{"formula": "monoclinic LiMg2", "sg": "C2/c", "xc": "GGA-PBEsol", "calculated energy band gap [eV]": 0.00}
{"formula": "tetragonal ordered CaS0.5Se0.5", "sg": "P4/mmm", "xc": "SCAN0", "calculated energy band gap [eV]": 4.18}
{"formula": "monoclinic ordered Mg0.5Zn0.5O", "sg": "C2/m", "case": "pressure: 2.5 GPa", "xc": "r²SCAN", "calculated direct band gap [eV]": 3.201, "lab value": "Mg0.5Zn0.5O (alloy, P63mc): band gap = 4.5 eV (film)"}
{"formula": "triclinic AsF4", "sg": "P1", "case": "pressure: 3 GPa", "xc": "MACE-MPA-0+D3(BJ) (machine-learned potential)", "minimum optical phonon frequency ω_min at the Γ point (imaginary modes negative) [cm⁻¹]": 69.56}
{"formula": "orthorhombic B4AlSb3As2", "sg": "Imm2", "xc": "LAK", "electronic density of states near the Fermi level (within about 0.2 eV) [states/eV per atom]": 0.057}
{"formula": "rhombohedral PdMgO3", "sg": "R-3", "xc": "HSE", "average electron effective mass [m_e]": 1.67}
{"formula": "Cd3ZnS3Te", "sg": "Pm", "case": "-0.5% biaxial strain in the (010) plane", "xc": "r²SCAN", "V/N [Å³ per atom]": 26.0}
{"formula": "Rb3AlGa2Bi3H3", "sg": "R3", "xc": "r²SCAN", "remark": "doubtful", "average distance from Ga to the nearest atom [Å]": 1.632}
{"formula": "tetragonal Pd2VCd", "sg": "P4/mmm", "xc": "PET-OMAD-S (machine-learned potential)", "single-crystal elastic constant C44 [GPa]": 78.45, "Poisson's ratio from the Hill-averaged bulk and shear moduli": 0.334, "vL (polycrystal) [km s⁻¹]": 4.857, "polycrystalline shear wave velocity [km s⁻¹]": 2.426, "θD from elastic constants [K]": 327.9}
{"formula": "trigonal Ti2HfSiC4", "sg": "P3m1", "case": "+1.6% (0001) biaxial strain, out-of-plane dimension fixed", "xc": "DFT-LDA", "calculated energy band gap [eV]": 0.66}
{"formula": "AlAs", "case": "+0.5% isotropic strain within the (111) plane", "xc": "MACE-MPA-0 (machine-learned potential)", "V/N [Å³ per atom]": 23.5, "lab value": "unstrained AlAs (F-43m): volume = 22.67 Å³/atom (diffraction)"}
{"formula": "monoclinic Ga4Ba2Te3Se5", "sg": "Pm", "xc": "vdW-DF-cx", "V/N [Å³ per atom]": 30.9}
{"formula": "tetragonal TlV2", "sg": "I4/mmm", "case": "keeping the Nb2Tl lattice", "xc": "HISS", "remark": "without LO-TO splitting", "highest Γ-point phonon frequency [cm⁻¹]": 290}
{"formula": "rhombohedral Pb5SiC2", "sg": "R3m", "xc": "r²SCAN", "formation energy per atom [eV atom⁻¹]": 0.89}
{"formula": "HfZr2GeO8", "sg": "P-42m", "xc": "RS-DDH", "calculated energy band gap [eV]": 5.99}
{"formula": "tetragonal ordered Cd0.6Hg0.4Te", "sg": "I-4m2", "xc": "HSE", "calculated direct band gap [eV]": 0.784}
{"formula": "Ca3AlAsO3", "sg": "P63/mmc", "xc": "r2SCAN+D4", "average electron effective mass [m_e]": 0.21}
{"formula": "K3RbI4", "sg": "Cmmm", "xc": "r²SCAN", "low-frequency dielectric constant": 5.0}
{"formula": "tetragonal ZnK2MgH5F", "sg": "I4mm", "xc": "GGA-PBEsol", "bulk modulus K [GPa]": 40}
{"formula": "monoclinic Sn2W2Te5Se3", "sg": "Pm", "xc": "HSE", "remark": "doubtful: it includes the strain energy of another functional's geometry", "formation energy per atom [eV atom⁻¹]": -0.07}
{"formula": "NbAuAl2", "sg": "P4/mmm", "xc": "optB88-vdW", "θD from elastic constants [K]": 348.2}
{"formula": "monoclinic AlInSc2N4", "sg": "P2/m", "xc": "DSH", "calculated energy band gap [eV]": 2.94}
{"formula": "InAlP2", "sg": "C2/m", "xc": "MS-B86bl", "V/N [Å³ per atom]": 18.5}
{"formula": "cubic Nb2SrBaO6", "sg": "Fm-3m", "xc": "r²SCAN", "V/N [Å³ per atom]": 13.5}